formula  symmetry  functional  result  experimental value
Pd5 Sn7  I4mm  r²SCAN  elastic constant C11 153 GPa; elastic constant C12 79.7 GPa; elastic constant C13 70.7 GPa; elastic constant C33 133 GPa; elastic constant C44 25.8 GPa; elastic constant C66 43.0 GPa  -
Cu2C5NH4SCl  Pc  r²SCAN  V/N 12 Å^3/atom  volume = 12.55 Å³/atom (298 K, diffraction)